DFT results

Compound & Symmetry & Functional & Atomic volume [Å³/atom] & observed \\
\hline
LiFeF3 & Cc & r2SCAN+U & 11 & - \\
CuNaK$_2$F$_6$ & Fm$\bar{3}$m & GGA-PBE & 15 & - \\
cesium fluorosilicate & P$\bar{3}$m1 & HSE & 18 & Cs2SiF6 (Fm-3m): volume 19.52 Å³/atom (diffraction) \\
ZrIn$_2$Br$_6$ & P2$_1$/c & r2SCAN+rVV10 & 32 & - \\
Cr$_3$Ba$_2$O$_4$Cl$_2$ & I4/mmm & r²SCAN & 20 & - \\
Sn$_3$Pt$_3$HfTh$_2$ & Imm2 & r²SCAN & 25 & - \\
Li4Eu3Sb4 & Immm & r2SCAN+rVV10 & 24 & - \\
TiAlLiO$_4$ & Pmc2$_1$ & r2SCAN+rVV10 & 9 & - \\
Ga$_2$Tc$_2$MoGe$_4$ & I4mm & GGA-PBEsol & 14 & - \\
TiFe$_3$Te$_4$ & P$\bar{4}$3m & r²SCAN & 27 & - \\
Cu$_4$TlS$_3$ & P4/mmm & r2SCAN+rVV10 & 17 & - \\
yttrium orthoaluminate & I4/mcm & r²SCAN & 10 & YAlO3 (P63/mmc): volume 12.34 Å³/atom (diffraction) \\
PtTl$_2$S$_2$ & P31m & r2SCAN+rVV10 & 24 & - \\
La2MnFeO6 & R-3 & GGA-PBE & 12 & - \\
Zn$_2$Co$_3$Fe$_{11}$ & Pm$\bar{3}$m & r²SCAN & 12 & - \\
Au$_2$KRbTe$_2$ & Amm2 & r2SCAN+rVV10 & 36 & - \\
orthorhombic AlFO₄S & Pnna, No. 52 & HSE & 13 & - \\
TcSrN$_3$ & C2/c & r²SCAN & 17 & - \\
lithium iodide & Fddd & GGA-PBE & 40 & LiI (Fm-3m): volume 27.00 Å³/atom (diffraction) \\
Ta$_2$LuRb$_2$CsO$_8$ & P$\bar{3}$m1 & r²SCAN & 19 & - \\
NaAs$_4$O$_6$Br & P6mm & rev-vdW-DF2 & 18 & NaAs4O6Br (Pnma): volume 16.65 Å³/atom (diffraction) \\
ULi$_3$O$_4$ & I4/mmm & GGA-PBE & 11 & - \\
Cs2PdGeCl6 & Fm-3m & r2SCAN+rVV10 & 26 & - \\
Cs$_2$Te$_2$ & Pbam & r2SCAN+rVV10 & 44 & - \\
CoFe$_2$H & Immm & r²SCAN & 9 & - \\
SiCl$_3$ & C2/m & r2SCAN+D4 & 29 & - \\
barium orthosilicate & P$\bar{3}$m1 & GGA-PBE & 18 & Ba2SiO4 (Pnma): volume 15.84 Å³/atom (diffraction) \\
ScCeSb & I4/mmm & r²SCAN & 28 & - \\
CuIrTi$_6$ & Pm$\bar{3}$ & r²SCAN & 16 & - \\
SrAcMnFeO6 & P4/nmm & r2SCAN+U & 12 & - \\
MgLaGe & P4/nmm & r²SCAN & 25 & - \\
Mg$_2$TlNaF$_6$ & P4/mmm & r²SCAN & 13 & - \\